Computed values

At the r2SCAN meta-GGA level, triclinic TlC3H2Se (space group P-1) shows a volume per atom of 15.8 Å³/atom. When it is measured, the volume is 15.24 Å³/atom (298 K, diffraction).
At the r²SCAN+rVV10 level, hexagonal AuEuSb (space group P63/mmc) shows a magnetization M of 2.33 Bohr magnetons per atom. Experimentally, it has a saturation moment per atom of 2.28 μB (single crystal, in a saturating field, along c, Isothermal magnetization at 2 K).
According to r2SCAN meta-GGA, CsRe(H3PO4)(HPO4)2 (space group P-1) has an electron density-of-states effective mass of 25 mₑ, a N_C (300 K) of 3.1e+21 cm^-3, a CB1–CB2 separation within the CBM spin channel of 0.22 eV, a density of states effective mass of holes of 24 mₑ, a VB effective density of states at 300 K of 3e+21 cm^-3 and an energy separation to the next valence band of the same spin of 1.87 eV.
According to r2SCAN meta-GGA, Zr2NiSi2 (space group C2/m) has a shear modulus μ of 86.8 GPa, an E-modulus of 221 GPa, a Poisson ratio (ν) of 0.27, a density of 6.17 g cm⁻³, a bulk modulus of 164 GPa and a universal anisotropy index A^U of 0.40.
According to r²SCAN+rVV10, monoclinic IrTl2Br2F4 (space group C2/m) has a magnetization M of 0.11 Bohr magnetons per atom.
At the r2SCAN meta-GGA level, monoclinic YSmNCl3 (space group C2/m) shows a shortest Y–N bond length of 2.23 Å, a shortest Sm–N bond length of 2.35 Å, a shortest Y–Cl bond length of 2.75 Å and a shortest Sm–Cl bond length of 2.82 Å.
According to r2SCAN meta-GGA, tetragonal ZrHf2MgN (space group P4/mmm) has a computed E_g of 0.00 eV.
At the r2SCAN meta-GGA level, orthorhombic AlAu (space group Pnma) shows a shear modulus μ of 27.4 GPa, an E-modulus of 76.3 GPa, a Poisson ratio (ν) of 0.39, a density of 10.8 g cm⁻³, a bulk modulus of 111 GPa and a universal anisotropy index A^U of 12. When AlAu (monoclinic B31, P21/m) is measured, the density is 10.7 g/cm³.
According to r2SCAN meta-GGA, cubic RuCo4Hf (space group F-43m) has a magnetization M of 1.27 Bohr magnetons per atom.
According to r2SCAN meta-GGA, monoclinic Be2ZnCl6 (space group C2/c) has an average electron effective mass of 0.77 mₑ.
According to HSE06 hybrid DFT, hexagonal ScH2I3 (space group P63/mmc) has a computed E_g of 2.01 eV.
According to r²SCAN+rVV10, tetragonal Ga2Se2S (space group I41md) has a formation energy of -0.68 eV atom⁻¹.
According to r²SCAN+U, monoclinic UInNa2Cl8 (space group P2/m) has a magnitude of the U spin magnetic moment with spin-orbit coupling of 2.58 μ_B and a net μ_spin (SOC) of 2.90 μB per formula unit.
According to r2SCAN meta-GGA, orthorhombic PtPd2V2 (space group Cmmm) has a volume per atom of 14.7 Å³/atom.
According to r²SCAN+rVV10, Rb2SnBr4 (space group Cmmm) has an E_hull of 63 meV/atom, a cohesion energy of 3.05 eV atom⁻¹, a density of 3.33 g cm⁻³ and a formation energy per atom including spin-orbit coupling of -1.459 eV atom⁻¹.
According to r²SCAN+rVV10, francisite-type BiCu3O8Se2I has an E_hull of 0.0 meV/atom, a cohesion energy of 3.89 eV atom⁻¹, a density of 5.98 g cm⁻³ and a formation energy per atom including spin-orbit coupling of -0.879 eV atom⁻¹.